{"formula": "alpha-Ta2C", "sg": "P-3m1, no. 164", "xc": "DFT (r2SCAN)", "remark": "without LO-TO splitting", "ω_max(Γ) [1/cm]": 654}
{"formula": "chalcopyrite Al0.5Ga0.5N", "xc": "DFT-PBEsol", "remark": "without LO-TO splitting", "ω_max(Γ) [1/cm]": 712}
{"formula": "chalcopyrite ZnSnAs2", "sg": "I-42d, no. 122", "xc": "PET-OMAD-S (machine-learned potential)", "remark": "without LO-TO splitting", "ω_max(Γ) [1/cm]": 240}
{"formula": "cubic ScN", "measured": "ScN (Fm-3m): highest zone-centre phonon 340.7 cm⁻¹ (film, spectroscopic ellipsometry)", "xc": "PET-OMAD-S (machine-learned potential)", "remark": "without LO-TO splitting", "ω_max(Γ) [1/cm]": 340}
{"formula": "rock-salt ZrN", "sg": "Fm-3m", "xc": "PET-OMat-S (machine-learned potential)", "remark": "without LO-TO splitting", "ω_max(Γ) [1/cm]": 462}
{"formula": "trigonal TiMo2", "sg": "P-3m1, no. 164", "xc": "DFT-PBEsol", "remark": "without LO-TO splitting", "ω_max(Γ) [1/cm]": 255}
{"formula": "CdTe", "case": "-2% biaxial strain in the (001) plane", "measured": "unstrained CdTe (F-43m): highest zone-centre phonon 141 cm⁻¹ (Raman scattering)", "xc": "Stillinger-Weber (force field)", "remark": "without LO-TO splitting", "ω_max(Γ) [1/cm]": 173}
{"formula": "cubic Ca3NGe", "sg": "Pm-3m, no. 221", "xc": "PET-OMAD-S (machine-learned potential)", "remark": "without LO-TO splitting", "ω_max(Γ) [1/cm]": 345}
{"formula": "trigonal W2Nb", "sg": "P-3m1, no. 164", "case": "on the lattice of W2Mo", "xc": "MACE-MPA-0 (machine-learned potential)", "remark": "without LO-TO splitting", "ω_max(Γ) [1/cm]": 265}
{"formula": "cubic Mg2Si", "sg": "Fm-3m, no. 225", "case": "-2.25% biaxial strain in the (001) plane, other dimensions held", "measured": "unstrained Mg2Si (Fm-3m): highest zone-centre phonon 267 cm⁻¹ (at 300 K)", "xc": "DFT-PBEsol", "remark": "without LO-TO splitting", "ω_max(Γ) [1/cm]": 305}
{"formula": "antifluorite K2Te", "xc": "DFT-PBEsol", "remark": "without LO-TO splitting", "ω_max(Γ) [1/cm]": 111}
{"formula": "LuRu", "sg": "Pm-3m", "xc": "DFT-PBEsol", "remark": "without LO-TO splitting", "ω_max(Γ) [1/cm]": 156}
{"formula": "orthorhombic WAlB", "sg": "Cmcm, no. 63", "xc": "PET-OMAD-S (machine-learned potential)", "remark": "without LO-TO splitting", "ω_max(Γ) [1/cm]": 743}
{"formula": "tetragonal PtS", "case": "at 10 GPa", "xc": "DFT-PBEsol", "remark": "without LO-TO splitting", "ω_max(Γ) [1/cm]": 516}
{"formula": "Ti4CN3", "sg": "Pm-3m", "xc": "PET-OMAD-S (machine-learned potential)", "remark": "without LO-TO splitting", "ω_max(Γ) [1/cm]": 639}
{"formula": "tetragonal HfSnC2", "sg": "P-4m2, no. 115", "xc": "PET-MAD-S 1.6 (machine-learned potential)", "remark": "without LO-TO splitting", "ω_max(Γ) [1/cm]": 660}